Simulation summary

formula & symmetry & case & expt. & method & result \\
\hline
Al3 Co1 & P4/mmm, No. 123 & - & - & DFT-PBEsol & lattice parameter a 2.731 angstrom; lattice constant c 7.441 angstrom; density 4.186 g/cm3; mean nearest-neighbour distance 2.520 angstrom \\
rocksalt cesium fluoride & Fm-3m, No. 225 & under 4 GPa pressure & CsF (Fm-3m) at ambient pressure: a = 6.02 Å (293 K); CsF (NaCl structure, Fm-3m) at ambient pressure: density 4.627 g/cm³ & DFT-r2SCAN & lattice parameter a 5.791 angstrom; density 5.196 g/cm3; mean nearest-neighbour distance 2.895 angstrom; min. F–1NN distance 2.895 angstrom; largest F–ligand distance in the first coordination shell 2.895 angstrom; volume strain εV -10.74 % \\
fluorite-type strontium chloride & - & - & a = 6.974 Å (295 K), density 3.052 g/cm³ (cubic, 298 K) & DFT-PBEsol & lattice parameter a 6.914 angstrom; density 3.185 g/cm3; mean nearest-neighbour distance 2.994 angstrom; min. Sr–1NN distance 2.994 angstrom; largest Sr–ligand distance in the first coordination shell 2.994 angstrom \\
γ-lithium metaborate & - & ε_biax = +1.5% in the (001) plane & unstrained LiBO2 (P21/c): density 2.18 g/cm³; unstrained LiBO2 (γ, I-42d): a = 4.196, c = 6.511 Å (X-ray diffraction) & DFT-PBEsol & lattice parameter a 4.250 angstrom; lattice constant c 6.428 angstrom; density 2.845 g/cm3; mean nearest-neighbour distance 1.611 angstrom; min. O–1NN distance 1.489 angstrom; largest O–ligand distance in the first coordination shell 1.489 angstrom \\
Al3 Ir1 & P63/mmc, No. 194 & - & c = 7.756 Å (Na3As type) & DFT-r2SCAN & lattice parameter a 4.270 angstrom; lattice constant c 7.745 angstrom; density 7.417 g/cm3; mean nearest-neighbour distance 2.510 angstrom \\
zinc-blende BP & F-43m & - & a = 4.538 Å (zinc blende, single crystal, 100 K, single-crystal XRD), density 2.97 g/cm³ (cubic) & DFT-PBEsol & lattice parameter a 4.521 angstrom; density 3.004 g/cm3; mean nearest-neighbour distance 1.957 angstrom; min. B–1NN distance 1.957 angstrom; largest B–ligand distance in the first coordination shell 1.957 angstrom \\
Ge2 La1 Pd2 & I4/mmm, No. 139 & - & a = 4.338, c = 10.063 Å (CeAl2Ga2 type) & DFT-r2SCAN & lattice parameter a 4.388 angstrom; lattice constant c 10.11 angstrom; density 8.477 g/cm3; mean nearest-neighbour distance 2.689 angstrom \\
Au1 In1 Pd1 Sn1 & P3m1, No. 156 & - & - & DFT-PBEsol & lattice parameter a 4.195 angstrom; lattice constant c 5.460 angstrom; density 10.71 g/cm3; mean nearest-neighbour distance 2.732 angstrom \\
MgHgS2 & P-4m2 & -1% biaxial strain in the (001) plane & - & DFT-PBEsol & lattice parameter a 4.072 angstrom; lattice constant c 5.742 angstrom; density 5.041 g/cm3; mean nearest-neighbour distance 2.467 angstrom; min. Hg–1NN distance 2.541 angstrom; largest Hg–ligand distance in the first coordination shell 2.541 angstrom \\
tetragonal yttrium dicarbide & I4/mmm, No. 139 & under uniaxial strain of -2% in the [001] direction & unstrained YC2 (I4/mmm): a = 3.664, c = 6.169 Å (diffraction), density 4.58 g/cm³ (X-ray density) & DFT-PBEsol & lattice parameter a 3.630 angstrom; lattice constant c 6.026 angstrom; density 4.723 g/cm3; mean nearest-neighbour distance 1.651 angstrom; min. C–1NN distance 1.294 angstrom; largest C–ligand distance in the first coordination shell 1.294 angstrom \\
MgZnTe2 & P-4m2 & -4.5% biaxial strain in the (001) plane & - & DFT-PBEsol & lattice parameter a 4.200 angstrom; lattice constant c 6.641 angstrom; density 4.889 g/cm3; mean nearest-neighbour distance 2.645 angstrom; min. Mg–1NN distance 2.745 angstrom; largest Mg–ligand distance in the first coordination shell 2.745 angstrom \\
NiB (nickel monoboride) & Cmcm, No. 63 & ε_biax = -2.4% in the (100) plane & NiB (oC8, Cmcm): a = 2.93 Å (on the paper's own axes); unstrained NiB (CrB type, Cmcm): density 7.13 g/cm³ & DFT-PBEsol & lattice parameter a 2.977 angstrom; lattice constant b 7.127 angstrom; lattice constant c 2.897 angstrom; density 7.513 g/cm3; mean nearest-neighbour distance 1.889 angstrom; min. B–1NN distance 1.752 angstrom \\
diamond cubic Si & Fd-3m & - & a = 5.43 Å (diamond, 300 K), density 2329 kg/m³ (diamond cubic, 298 K) & DFT-PBEsol & lattice parameter a 5.435 angstrom; density 2.324 g/cm3; mean nearest-neighbour distance 2.354 angstrom; shortest distance between silicon and a neighbouring atom 2.354 angstrom \\
hcp ruthenium metal & - & under 3 GPa pressure & Ru (P63/mmc) at ambient pressure: a = 2.706, c = 4.282 Å (polycrystal, X-ray diffraction); Ru (cph, P63/mmc) at ambient pressure: density 12.45 g/cm³ (293 K) & DFT-PBEsol & lattice parameter a 2.682 angstrom; lattice constant c 4.240 angstrom; density 12.71 g/cm3; mean nearest-neighbour distance 2.625 angstrom; min. Ru–1NN distance 2.625 angstrom; largest Ru–ligand distance in the first coordination shell 2.682 angstrom \\
La1 Ni2 P2 & I4/mmm, No. 139 & - & a = 4.007, c = 9.632 Å (295 K, X-ray diffraction) & DFT-PBEsol & lattice parameter a 3.962 angstrom; lattice constant c 9.502 angstrom; density 7.087 g/cm3; mean nearest-neighbour distance 2.440 angstrom \\
LaRh3B & Pm-3m & - & a = 4.242 Å (diffraction) & DFT-PBEsol & lattice parameter a 4.224 angstrom; density 10.10 g/cm3; mean nearest-neighbour distance 2.287 angstrom \\
Mo1 N2 Ti1 & P63/mmc, No. 194 & - & - & DFT-r2SCAN & lattice parameter a 2.853 angstrom; lattice constant c 11.13 angstrom; density 7.276 g/cm3; mean nearest-neighbour distance 2.146 angstrom \\
rhombohedral germanium monotelluride & - & - & a = 4.19, c = 10.6 Å (rhombohedrally distorted NaCl type), density 6.14 g/cm³ & DFT-r2SCAN & lattice parameter a 4.187 angstrom; lattice constant c 11.03 angstrom; density 5.957 g/cm3; mean nearest-neighbour distance 2.814 angstrom; min. Ge–1NN distance 2.814 angstrom; largest Ge–ligand distance in the first coordination shell 3.292 angstrom \\
zincblende gallium antimonide & F-43m, No. 216 & - & a = 6.096 Å (zincblende, 298 K), density 5.6 g/cm³ & DFT-PBEsol & lattice parameter a 6.115 angstrom; density 5.563 g/cm3; mean nearest-neighbour distance 2.648 angstrom \\
Lu (lutetium) & P63/mmc, No. 194 & under 8 GPa pressure & Lu (hcp, P63/mmc) at ambient pressure: a = 3.505, c = 5.549 Å (297 K), density 9.84 g/cm³ & DFT-PBEsol & lattice parameter a 3.296 angstrom; lattice constant c 5.139 angstrom; density 12.02 g/cm3; mean nearest-neighbour distance 3.198 angstrom; min. Lu–1NN distance 3.198 angstrom; largest Lu–ligand distance in the first coordination shell 3.296 angstrom \\
6H-silicon carbide & P63mc, No. 186 & under uniaxial strain of +0.8% in the [0001] direction & unstrained SiC (6H, P63mc): a = 3.081, c = 15.079 Å (300 K); unstrained SiC (α (6H), P63mc): density 3.2 g/cm³ & DFT-PBEsol & lattice parameter a 3.078 angstrom; lattice constant c 15.24 angstrom; density 3.195 g/cm3; mean nearest-neighbour distance 1.888 angstrom; min. C–1NN distance 1.887 angstrom; largest C–ligand distance in the first coordination shell 1.906 angstrom \\
B3 aluminum arsenide & - & ε_biax = +1.6% in the (111) plane & unstrained AlAs (cubic, F-43m): density 3.76 g/cm³ (300 K); unstrained AlAs (zincblende, F-43m): a = 5.66 Å (291 K) & DFT-PBEsol & lattice parameter a 5.730 angstrom; density 3.600 g/cm3; mean nearest-neighbour distance 2.464 angstrom; min. As–1NN distance 2.464 angstrom; largest As–ligand distance in the first coordination shell 2.487 angstrom; strain along the (111) plane normal -0.851 % \\
beta-silver(I) iodide & P63mc, No. 186 & under 2 GPa pressure & AgI (wurtzite, P63mc) at ambient pressure: a = 4.592, c = 7.51 Å; AgI (β, wurtzite, P63mc) at ambient pressure: density 5.67 g/cm³ & DFT-PBEsol & lattice parameter a 4.476 angstrom; lattice constant c 7.340 angstrom; density 6.121 g/cm3; mean nearest-neighbour distance 2.744 angstrom; min. Ag–1NN distance 2.744 angstrom; largest Ag–ligand distance in the first coordination shell 2.745 angstrom \\
antiperovskite Ca3NSb & - & ε_biax = -3% in the (111) plane & unstrained Ca3NSb (Pm-3m): a = 4.854 Å (powder X-ray diffraction) & DFT-PBEsol & lattice parameter a 4.737 angstrom; density 4.004 g/cm3; mean nearest-neighbour distance 2.555 angstrom; min. Ca–1NN distance 2.369 angstrom; largest Ca–ligand distance in the first coordination shell 2.369 angstrom; strain along the (111) plane normal 1.339 % \\
B2 IrAl & - & under 8 GPa pressure & IrAl (CsCl type, Pm-3m) at ambient pressure: a = 2.983 Å; IrAl (Pm-3m) at ambient pressure: density 13.709 g/cm³ (X-ray) & DFT-PBEsol & lattice parameter a 2.959 angstrom; density 14.04 g/cm3; mean nearest-neighbour distance 2.563 angstrom; min. Al–1NN distance 2.563 angstrom; largest Al–ligand distance in the first coordination shell 2.563 angstrom; volume strain εV -2.988 % \\
fluorite-type purple gold & - & under 10 GPa pressure & AuAl2 (fluorite type, Fm-3m) at ambient pressure: a = 6.01 Å; AuAl2 (C1, Fm-3m) at ambient pressure: density 7.5 g/cm³ & DFT-PBEsol & lattice parameter a 5.858 angstrom; density 8.290 g/cm3; mean nearest-neighbour distance 2.537 angstrom; min. Au–1NN distance 2.537 angstrom; largest Au–ligand distance in the first coordination shell 2.537 angstrom; volume strain εV -7.059 % \\
ordered Ga0.25Al0.75N & P-4m2, No. 115 & under uniaxial strain of +3% in the [001] direction & - & DFT-PBEsol & lattice parameter a 3.088 angstrom; lattice constant c 9.059 angstrom; density 3.973 g/cm3; mean nearest-neighbour distance 1.907 angstrom; min. Al–1NN distance 1.898 angstrom; largest Al–ligand distance in the first coordination shell 1.906 angstrom \\
B1 Ga1 P2 & P-4m2, No. 115 & - & - & DFT-PBEsol & lattice parameter a 3.472 angstrom; lattice constant c 5.132 angstrom; density 3.824 g/cm3; mean nearest-neighbour distance 2.103 angstrom \\
rocksalt lead(II) telluride & Fm-3m, No. 225 & under 3 GPa pressure & PbTe (Fm-3m) at ambient pressure: density 8.16 g/cm³ (300 K); PbTe (rock-salt, Fm-3m) at ambient pressure: a = 6.461 Å (single crystal, stoichiometric) & DFT-PBEsol & lattice parameter a 6.318 angstrom; density 8.817 g/cm3; mean nearest-neighbour distance 3.159 angstrom; min. Pb–1NN distance 3.159 angstrom; largest Pb–ligand distance in the first coordination shell 3.159 angstrom; volume strain εV -5.671 % \\
AlB2-type TiB2 & P6/mmm & - & a = 3.03 Å (hexagonal), density 4.5 g/cm³ (pore-free) & DFT-PBEsol & lattice parameter a 3.019 angstrom; lattice constant c 3.186 angstrom; density 4.588 g/cm3; mean nearest-neighbour distance 1.949 angstrom; min. Ti–1NN distance 2.361 angstrom; largest Ti–ligand distance in the first coordination shell 2.361 angstrom \\
Al2 In1 N3 & I-4m2, No. 119 & - & - & DFT-PBEsol & lattice parameter a 3.234 angstrom; lattice constant c 13.75 angstrom; density 4.870 g/cm3; mean nearest-neighbour distance 1.947 angstrom; min. N–1NN distance 1.908 angstrom; largest N–ligand distance in the first coordination shell 2.132 angstrom \\
body-centered cubic tungsten & - & - & a = 3.165 Å (bcc, 298 K), density 19.3 g/cm³ (cubic) & DFT-PBEsol & lattice parameter a 3.153 angstrom; density 19.48 g/cm3; mean nearest-neighbour distance 2.730 angstrom; mean bond length at the W site for 8-fold coordination 2.730 angstrom \\